{"compound": "TaYMgPbO6", "space_group": "F-43m", "method": "HSE06", "E_f [eV atom⁻¹]": -2.60}
{"compound": "ZnHgCd2S4", "space_group": "Pm", "system": "+3% (001) biaxial strain", "method": "PBEsol", "hole effective mass (harmonic mean over directions) [m0]": 0.243, "E_strain [meV atom⁻¹]": 11.22, "average in-plane stress (σxx + σyy)/2 (tensile > 0) [GPa]": 2.660}
{"compound": "ZnHg3Mg2S6", "space_group": "P3m1", "system": "at 0.5 gigapascals", "method": "AM05", "hole effective mass (harmonic mean over directions) [m0]": 0.341}
{"compound": "Zn3Ni7", "space_group": "C2/m", "system": "spins antiparallel between neighbouring (010) planes", "method": "PBEsol", "net magnetic moment μ [μB per atom]": 0.00}
{"compound": "Sn2TiSe6", "space_group": "R-3", "method": "rev-vdW-DF2", "electronic density of states near the Fermi level (within about 0.2 eV) [states/eV per atom]": 0.474}
{"compound": "Ga2NbTiAs2", "space_group": "P4mm", "method": "HSE06", "single-crystal elastic constant C33 [GPa]": 227.8, "single-crystal elastic constant C44 [GPa]": 37.91, "VRH Poisson's ratio": 0.288, "longitudinal wave speed cL in a polycrystal [km s⁻¹]": 5.422, "polycrystalline transverse sound velocity [km s⁻¹]": 2.958, "Debye characteristic temperature from elastic data [K]": 383.6}
{"compound": "CoV3", "space_group": "Pm-3n", "method": "PET-OMAD-S (machine-learned potential)", "volume [Å³ per atom]": 12.1}
{"compound": "C11H24Cl6Ga2Te2", "space_group": "P-1", "method": "rev-vdW-DF2", "electron effective mass [m0]": 2.18}
{"compound": "VNbCaO6", "space_group": "P-1", "system": "P-1 configuration, 33% heteroatomic pairs", "method": "Hartree-Fock", "median energy of optical transitions [eV]": 18.12}
{"compound": "PbFCl-type CaFCl", "method": "PBEsol", "volume [Å³ per atom]": 16.7, "experiment": "volume 17.23 Å³/atom (diffraction)"}
{"compound": "NiRbO6I", "space_group": "P312", "method": "HSE06", "remark": "doubtful: two programs disagree under PBEsol", "unit-cell edge length a [Å]": 4.941}
{"compound": "Pd3Mn", "space_group": "P63/mmc", "method": "TASK", "electronic density of states near the Fermi level (within about 0.2 eV) [states/eV per atom]": 0.728, "largest local spin magnetic moment μ_spin [μ_B]": 4.341, "experiment": "Pd3Mn (tetragonal, I4/mmm): ordered moment 4.1 μB (for Mn, 77 K)"}